{"compound": "monoclinic CsRbAu2Te2", "space_group": "No. 10", "system": "2:2 superlattice", "method": "PBEsol", "atomic volume [Å³ per atom]": 37.1}
{"compound": "monoclinic Ta2TiCN2", "space_group": "No. 6", "method": "PBEsol", "atomic volume [Å³ per atom]": 11.1}
{"compound": "TaNbCN", "space_group": "P321", "system": "1 + 1 superlattice", "method": "PET-MAD-S 1.6 (machine-learned potential)", "atomic volume [Å³ per atom]": 11.8}
{"compound": "monoclinic AgCuNiSn", "space_group": "No. 6", "system": "4:4 superlattice", "method": "PBEsol", "atomic volume [Å³ per atom]": 14.8}
{"compound": "cassiterite (tin dioxide)", "measured": "volume 11.91 Å³/atom (diffraction)", "method": "PBE", "atomic volume [Å³ per atom]": 12.5}
{"compound": "rhombohedral CoIr", "space_group": "No. 166", "system": "1:1 superlattice", "method": "SevenNet-l3i5 (machine-learned potential)", "remark": "not the ground state", "atomic volume [Å³ per atom]": 12.7}
{"compound": "orthorhombic CsKNa2Au4", "space_group": "No. 47", "system": "3:3 superlattice", "method": "MACE-MPA-0 (machine-learned potential)", "atomic volume [Å³ per atom]": 29.2}
{"compound": "trigonal AlGaN2", "space_group": "No. 156", "system": "1:1 superlattice", "method": "WC", "atomic volume [Å³ per atom]": 10.9}
{"compound": "Si3CSn2", "space_group": "I-4m2", "method": "PET-OMAD-S (machine-learned potential)", "atomic volume [Å³ per atom]": 20.1}
{"compound": "tetragonal AgPb", "space_group": "No. 123", "system": "1:1 superlattice", "method": "EAM (force field)", "remark": "doubtful", "atomic volume [Å³ per atom]": 23.1}
{"compound": "zinc-blende gallium antimonide", "method": "revPBE", "atomic volume [Å³ per atom]": 30.6}
{"compound": "monoclinic Ti2Zr2SiGe", "space_group": "No. 12", "system": "2:2 superlattice", "method": "PET-OMAD-S (machine-learned potential)", "atomic volume [Å³ per atom]": 17.6}